Computed values

[hybrid DFT (HSE06)] Ba2Zn2O2SeTe in P3m1: theoretical band gap = 1.95 eV
[evGW0@r2SCAN] SiGe in Imm2, (001) biaxial strain, ε = -0.8%: theoretical band gap = 0.49 eV; vs expt.: Si0.5Ge0.5 (alloy, amorphous): optical gap 1.45 eV (film, hydrogenated a-Si,Ge:H, about 50 at.% Ge, glow discharge, Tauc plot)
[TM] Ru2CoCu in R-3m: theoretical band gap = 0.00 eV
[HSE06+D3(BJ)] CrIrTe in Cmcm, +1.2% shear strain between [010] and [001]: theoretical band gap = 0.00 eV
[PBE0] AlN in F-43m, at 16 GPa: theoretical band gap = 5.35 eV; vs expt.: AlN (zincblende, F-43m) at ambient pressure: band gap 5.4 eV (indirect)
[GW (G0W0@PBEsol)] Al2PAs in P21/m, on the lattice of Ga2PAs: theoretical band gap = 0.74 eV
[r2SCAN0] Zn3MoN4 in Pmn21, -1% biaxial strain in the (001) plane: theoretical band gap = 4.24 eV
[HISS] In4Al2AsSb5 in P3m1, +2% biaxial strain in the (0001) plane: theoretical band gap = 0.52 eV
[hybrid DFT (HSE06)] Mg3Pb3Se5Te in P3m1, lattice fixed to that of Mg3Cd3Se5Te: theoretical band gap = 1.25 eV
[hybrid DFT (HSE06)] SrTa2O6 in P4/mmm: theoretical band gap = 3.56 eV; vs expt.: SrTa2O6 (Pnma): band gap 4.4 eV (powder, diffuse-reflection absorption spectroscopy)
[hybrid DFT (HSE06)] stannite-type Ag2ZnGeSe4: theoretical band gap = 0.83 eV
[DFT (PBEsol)] Ag2CdGeTe2Se2 in C2 (remark: doubtful: the gap is so narrow that the bands may be crossed or inverted): theoretical band gap = 0.05 eV
[DFT (PBEsol)] BaCa2Br6 in P-31m, +1.2% [0001] uniaxial strain: theoretical band gap = 4.72 eV
[hybrid DFT (HSE06)] Ga4Al3P3Sb4 in R3m, shear strain of +4.5% between the [0001] and [1-100] directions: theoretical band gap = 0.19 eV
[vdW-DF-cx] Ta2MoIr in P4/mmm: theoretical band gap = 0.00 eV
[optB86b-vdW] LaOsSi3 in I4mm: theoretical band gap = 0.00 eV
[DD-r2SCANH] SnSi3O8 in Pmmm: theoretical band gap = 6.89 eV
[DFT (LDA)] body-centered cubic Mo, (110) biaxial strain, ε = +0.8%: theoretical band gap = 0.00 eV; vs expt.: unstrained Mo (Im-3m): band gap 0 eV (a metal, no gap)
[HSEsol] Li3In in Fm-3m, at 3 GPa: theoretical band gap = 0.00 eV
[DFT (r2SCAN)] 3R-CuInO2, shear strain of +2.4% between the [0001] and [1-100] directions: theoretical band gap = 0.67 eV
[N12-SX] NbIrPb in F-43m, lattice fixed to that of NbIrSn: theoretical band gap = 1.49 eV
[DFT (LDA)] W2AlNi in Pmm2, on the lattice of W2IrNi: theoretical band gap = 0.00 eV
[DFT (PBEsol)] Cr2Pt3 in I4/mmm: theoretical band gap = 0.00 eV
[HISS] Na2Ga2O2SSe in Pm, (001) biaxial strain, ε = -1%: theoretical band gap = 4.04 eV